Calculated properties

[r2SCAN+rVV10] Ga₂TeS₂ (#109): volume = 25 Å³ per atom
[r2SCAN+U] Bi₂MnPdO₆ (#15): volume = 13 Å³ per atom
[r2SCAN+rVV10] Hf2Bi (C2/m): volume = 23 Å³ per atom
[rev-vdW-DF2] Na₃Ba₂Cu₂ (#65): volume = 34 Å³ per atom
[r2SCAN+D4] Ce₂SeF₄ (#166): volume = 16 Å³ per atom
[r2SCAN+rVV10] La3NiCl3 (Pm-3m): volume = 28 Å³ per atom
[r2SCAN+rVV10] CdNbO3Cl (Pnma): volume = 16 Å³ per atom
[PBEsol] Zr3O (R-3c): volume = 17 Å³ per atom [experiment: volume = 17.83 Å³/atom (diffraction)]
[r²SCAN] Pm₃Nb₂N₆ (#139): volume = 14 Å³ per atom
[HSE06] ordered Hf₀.₅Ti₀.₅O₂ (#2): volume = 11 Å³ per atom
[r2SCAN+rVV10] Rb₂PO₃ (#12): volume = 20 Å³ per atom
[r2SCANh] ordered Ba₀.₂Sr₀.₈O (#166): volume = 18 Å³ per atom
[r²SCAN] Tm₂CoIn₈ (#123): volume = 22 Å³ per atom
[r2SCAN+rVV10] Cd₂ZnTe₃ (#9): volume = 32 Å³ per atom
[HSE06] CaTa2O6 (Pbcn): volume = 13 Å³ per atom [experiment: CaTa2O6 (Pnma): volume = 12.41 Å³/atom (diffraction)]
[r²SCAN] Sc₂RuAg₃ (#123): volume = 18 Å³ per atom